formula, space group, system, theory, result, expt.
monoclinic Zr₈C₃N₅, C2/m, "ordering with C2/m symmetry, 29% of pairs unlike", r2SCAN+rVV10, theoretical bandgap 0.00 eV, -
orthorhombic ordered Ge₀.₅Si₀.₅O₂, Cmmm, uniaxial strain ∥ [100]: -1.6%, rigid-ion Morse (force field), average volume per atom 8.8 Å3/atom, -
hcp Co, -, "(0001) biaxial strain, ε = +3.6%", EAM (force field), average volume per atom 11.7 Å3/atom, unstrained Co (P63/mmc): volume = 11.07 Å³/atom (diffraction)
HfTaSi4, F222, -, LDA, density of states within about 0.2 eV of the Fermi energy 0.218 states/eV per atom, -
monoclinic Co₅PdNi, Cm, "(001) biaxial strain, ε = -2%", EAM (force field), average volume per atom 11.6 Å3/atom, -
MgZn4O5, C2/m, +1.5% uniaxial strain along [001], r²SCAN, distance from O to its farthest first-shell neighbor 2.150 Å; strain averaged over the two transverse directions -0.383 %, -
orthorhombic ordered SnHf₀.₅Ti₀.₅O₃, Pmm2, -, PBE, density 6.642 g/cm3; nearest-neighbor distance averaged over all atoms 2.012 Å; cell length a 3.980 Å; lattice constant b 7.882 Å; lattice parameter c 4.462 Å; average of the 8 shortest interatomic distances from the Sn site 2.659 Å, -
hexagonal HfNb₃C₂N₂, P-6m2, using the TiNb₃C₂N₂ cell parameters, LDA, density of states within about 0.2 eV of the Fermi energy 0.334 states/eV per atom, -
tetragonal Bi, P4/nmm, -, PBE, density of states within about 0.2 eV of the Fermi energy 0.603 states/eV per atom; average band velocity magnitude at EF 12.92 10⁵ m/s; relative energy E_rel (reference: R-3m structure) 44.96 meV per atom, -
Pb2Cd3S4Se, Imm2, +1.5% biaxial strain in the (001) plane, PET-MAD-S 1.6+D3(BJ) (machine-learned potential), average volume per atom 29.5 Å3/atom, -
trigonal InAl₂P₃, P3m1, "(0001) biaxial strain, ε = -1.2%", PBE, CBM effective mass 0.34 mₑ, -
rhombohedral Li₂Ni₃Ga, R-3m, "(10-10) biaxial strain, ε = -1%", PBEsol, average volume per atom 12.5 Å3/atom, -